First-principles data

DFT-PBE gives a two-dimensional (2D) nanosheet of Nb₂MoWS₈ a lattice parameter a of 3.264 Å, a unit-cell parameter b of 11.35 Å, an average nearest-neighbor distance of 2.439 Å, a z_max − z_min of the atomic positions of 3.162 Å, a shortest W–X distance (X in the first shell) of 2.424 Å and a distance from tungsten to the furthest atom in its first coordination sphere of 2.428 Å.
When unstrained SiO2 (P3121) is measured, the volume is 12.56 Å³/atom (diffraction). AM05 gives α-quartz SiO₂ in #154 (+2% uniaxial strain along [1-100]) a cell volume per atom of 13.6 Å^3/atom.
HSE06@PBE gives trigonal Cd₆S₅Se in #156 a theoretical E_g^dir of 1.713 eV.
SCAN gives orthorhombic Al₃PAs₂ in #44 (+2% uniaxial strain along [100]) a theoretical electronic band gap of 1.70 eV.
DFT (LDA) predicts that monoclinic YInGa₂Al₂P₆ in #8 has a theoretical E_g^dir of 1.188 eV.
DFT (LDA) predicts that Mg2SnZrS2O4 in I4/m has an enthalpy of formation of -1.98 eV/atom.
revTPSS predicts that hexagonal Ti₃Fe₃Sn₂ in #187 has a magnetic moment of 0.55 μB/atom.
GFN1-xTB (tight binding) predicts that wurtzite BeTe (-2.25% biaxial strain in the (0001) plane, other dimensions held) has a strain energy per atom of 16.08 meV atom⁻¹ and a mean in-plane stress σ_∥ (positive = tensile) of -5.592 GPa.
PBE+rVV10L gives orthorhombic MnNi₂Zn in #47 (+4.5% shear strain between [010] and [100]) a near-Fermi-level density of states (DOS, window half-width ≈ 0.2 eV) of 0.438 states/eV per atom, a Fermi-surface average of v_F of 4.513 10⁵ m/s, a spin polarization ratio near the Fermi energy of 3.09 %, a largest local magnetic moment (spin contribution) of 3.372 μ_B, a strain energy per atom of 9.122 meV atom⁻¹ and a shear stress τ of 5.431 GPa.
MACE-MPA-0 (machine-learned potential) gives rhombohedral MgPbSe₂ in #166 (remark: without LO-TO splitting) a maximum zone-center phonon frequency (no LO-TO splitting) of 213 cm⁻¹.
CHGNet 0.3.0 (machine-learned potential) predicts that monoclinic ZrSi₅N₈ in #6 (-2.4% biaxial strain in the (100) plane) has a cell volume per atom of 11.5 Å^3/atom.
PET-MAD-S 1.6 (machine-learned potential) gives tetragonal In₂FBr in #123 an elastic stiffness coefficient c44 of 0.61 GPa.